DFT results

| compound | space group | case | method | remark | result | experiment |
|---|---|---|---|---|---|---|
| trigonal Cd1 Se1 Te1 Zn1 | P3m1 | ε_[11-20] = +0.8%, uniaxial | DFT-PBEsol | - | lowest optical phonon frequency at Γ (imaginary shown as negative) 36.99 cm-1 | - |
| cubic LaFeO3 | Pm-3m | at 2.5 GPa | DFT-PBE | doubtful: the k-mesh, or the interpolation on it, may be too coarse | cell volume per atom 11.5 Å3/atom | LaFeO3 (Pnma) at ambient pressure: volume 12.11 Å³/atom (diffraction) |
| hexagonal C2 Si1 Zr1 | P63mc | - | TPSS | - | computed direct band gap 0.745 eV | - |
| orthorhombic Mo1 N2 W1 | Pmc21 | - | rSCAN | - | cell volume per atom 10.1 Å3/atom | - |
| trigonal Ga1 In2 N3 | P-3m1 | - | PET-OMAD-S (machine-learned potential) | - | ΔHf 0.09 eV per atom | - |
| orthorhombic Ir1 Pt1 Ta1 W1 | Pmm2 | at 12 gigapascals | DFT-PBEsol | - | density of states N(E) averaged over approximately EF ± 0.2 eV 0.624 states/eV per atom; Fermi velocity averaged over the Fermi surface 4.511 10⁵ m/s | - |
| rhombohedral bismuth telluride (Bi2Te3) | R-3m | - | hybrid DFT (HSE06) | - | computed energy gap 0.55 eV | band gap 0.13 eV (rhombohedral tetradymite, earlier experiments) |
| tetragonal Au1 Cr1 O4 Sr2 | P4/mmm | - | DFT-PBEsol | not the ground state | theoretical density 7.132 g/cm³; mean nearest-neighbour (NN) spacing 2.203 Å; a 4.107 Å; cell length c 6.740 Å; Au-site bond length averaged over the 4 nearest neighbours 2.053 Å | - |
| rhombohedral Cd1 Pb1 Te2 | R-3m | (0001) biaxial strain, ε∥ = +1.5%, ε⊥ = 0 | DFT-PBE | doubtful | density of states N(E) averaged over approximately EF ± 0.2 eV 0.096 states/eV per atom | - |
| tetragonal Co2 Ta1 Ti1 | P4/mmm | +2.4% shear, axes [001] and [110] | EAM (force field) | - | energy relative to the unstrained structure 2.066 meV/atom; shear stress σs 1.979 GPa | - |
| monoclinic C5 Ge1 Pb6 | Cm | - | DFT-PBE | - | ΔHf 1.28 eV per atom | - |
| hexagonal lanthanum oxysulfide | - | (10-10) plane strained biaxially by +2.4% | DFT-PBE | - | cell volume per atom 20.7 Å3/atom | unstrained La2O2S (P-3m1): volume 19.70 Å³/atom (diffraction) |
| trigonal Mg1 O2 Zn1 | P3m1 | - | MACE-MPA-0 (machine-learned potential) | - | cell volume per atom 12.3 Å3/atom | - |
| Ca3In2P4 | Pnnm | - | DFT-PBEsol | - | harmonic mean of the directional hole effective masses 0.203 m_e | - |
| Ca3CoGe5O14 | P321 | - | PBE+U | - | net magnetic moment μ 0.13 Bohr magnetons per atom | - |
| cadmium oxide (CdO) | - | isolated sheet | DFT-PBE | - | work function 4.34 eV | - |
| trigonal Al1 Cu2 In1 O4 | P-3m1 | - | DFT-PBE | - | elastic constant C33 406.8 GPa; elastic constant C44 26.43 GPa | - |
| monoclinic Li2 O4 Tl1 V1 | P2/c | - | PBE+U | - | a 5.227 Å; cell length b 6.640 Å; cell length c 5.383 Å; angle β between the conventional lattice vectors a and c 107.8 ° | - |
| cubic Ga1 Li2 Pt1 | F-43m | - | r2SCAN+rVV10 | - | cell volume per atom 13.4 Å3/atom | volume 13.97 Å³/atom (diffraction) |
| trigonal C1 Cl2 Ga2 | P-3m1 | - | rVV10 | - | lowest optical phonon frequency at Γ (imaginary shown as negative) 55.94 cm-1 | - |
| hexagonal Ge3 Sn1 | P-6m2 | (0001) plane strained biaxially by -2% | PET-MAD-S 1.6+D3(BJ) (machine-learned potential) | - | energy relative to the unstrained structure 7.586 meV/atom; mean in-plane stress σ∥ (positive = tensile) -2.430 GPa | - |
| HfSiCSn | P3m1 | - | DFT (r2SCAN) | - | DOS(EF) 0.557 states/eV per atom | - |
| hexagonal Sn1 Ti6 Zn1 | P-6m2 | (11-20) plane strained biaxially by +0.5% | PET-OMAD-S (machine-learned potential) | - | cell volume per atom 16.6 Å3/atom | - |
| Ca2Br3Cl | Pm | - | revTPSS | - | electron effective mass m* 0.76 m_e | - |